DFT results

As measured, As2Se3 (P21/c) has a volume of 25.93 Å³/atom (diffraction). HSE06+D3 gives As2Se3 (Pnma, No. 62) a volume of 24.7 Å³/atom.
In the lab, RbO2 (I4/mmm) shows a volume of 21.23 Å³/atom (diffraction). GGA-PBEsol predicts that RbO2 (C2/c) has a volume of 18.5 Å³/atom.
r2SCAN+rVV10 predicts that I4O3W2 (C2/m, No. 12) has a volume of 25.8 Å³/atom.
GGA-PBEsol predicts that Cd4PbTe5 (I4/m, No. 87) has a volume of 28.2 Å³/atom.
MACE-MPA-0+D3(BJ) (machine-learned potential) predicts that Bi2GeSiTe6 (P31m, No. 157) has a volume of 32.1 Å³/atom.
GGA-PBEsol gives Au4PtY5 (P4/mmm, No. 123) a volume of 22.0 Å³/atom.
GGA-PBEsol gives Ag5Sn (R32) a volume of 17.6 Å³/atom.
HSE predicts that BaNb2O8Zr (P-3m1, No. 164) has a volume of 18.2 Å³/atom.
PET-OMat-S (machine-learned potential) predicts that Al3Ca3NiSi2 (P-62m, No. 189) has a volume of 19.7 Å³/atom.
PET-MAD-S 1.6 (machine-learned potential) gives Nb6AlGa (Pm-3) a volume of 17.4 Å³/atom.
Experimentally, H4PdRb2 (P42/mnm) has a volume of 20.60 Å³/atom (diffraction). HSE gives H4PdRb2 (I4/mmm, No. 139) a volume of 21.7 Å³/atom.
EAM (force field) gives Cu2MoPt3 (P4/mmm, No. 123) a volume of 13.8 Å³/atom.